Calculated properties

Calculations on PdNi3Sn2Si2 (space group Pm) with PET-OMat-S (machine-learned potential) yield an incompressibility of 118 GPa.
With MACE-MPA-0+D3(BJ) (machine-learned potential), we obtain for La2TiBiO6 (space group R3) an incompressibility of 88 GPa.
With PBEsol+D3(BJ), we obtain for Ga₃NPAs (space group Imm2) an incompressibility of 97 GPa.
With SevenNet-0 (machine-learned potential), we obtain for Pt₃NiSi₄ (space group Cmc2₁) an incompressibility of 166 GPa.
Calculations on ordered NiGe₀.₅Si₀.₅ (space group P2₁) with MACE-MPA-0 (machine-learned potential) yield an incompressibility of 157 GPa.
Calculations on wurtzite Si₀.₅Ge₀.₅ with DFT-PBEsol yield an incompressibility of 81 GPa.
Calculations on Zr₂TiN₃ (space group P2₁/m) with SevenNet-0 (machine-learned potential) yield an incompressibility of 269 GPa.
With DFT-PBEsol, we obtain for ordered CdS₀.₇₅Se₀.₂₅ (space group P3m1) an incompressibility of 59 GPa.
With DFT-r2SCAN, we obtain for NiH (space group Fm-3m) an incompressibility of 220 GPa. Experimentally, NiH (Fm-3m) has a bulk modulus of 191 GPa (gamma2, fcc metal lattice with octahedral H (rocksalt), powder, 300 K, x-ray diffraction equation of state).
Calculations on TaP (space group I4₁md) with PET-MAD-S 1.6 (machine-learned potential) yield an incompressibility of 168 GPa. Experimentally, it has a bulk modulus of 225 GPa (synchrotron XRD in a diamond anvil cell).
With DFT-PBEsol, we obtain for Mg2Pb (space group Fm-3m) (on the lattice of Mg2Sn) an incompressibility of 47 GPa. When unstrained Mg2Pb (Fm-3m) is measured, the bulk modulus is 38.6 GPa.
With DFT (LDA), we obtain for Ca2ZrTiO4S2 (space group I4mm) an incompressibility of 110 GPa.